Calculated properties

CaGa2S4 (space group I4/m) was studied in DFT (PBEsol), where its volume equals 23.0 A^3/atom. In experiments on CaGa2S4 (P21/c), the volume is 22.55 Å³/atom (270 K, diffraction).